According to rigid-ion Morse (force field), NiMg₃Si₂O₈ [Pmc2₁, no. 26] has a softest optical mode frequency at q = 0 (negative if unstable) of 63.77 1/cm.
In experiments on Sb (R-3m), the volume is 29.99 Å³/atom (78 K, diffraction). At the PBE+D3(BJ) level, rhombohedral Sb [R3̄m, no. 166] (started as R-3m) shows a cell volume per atom of 29.8 A^3/atom.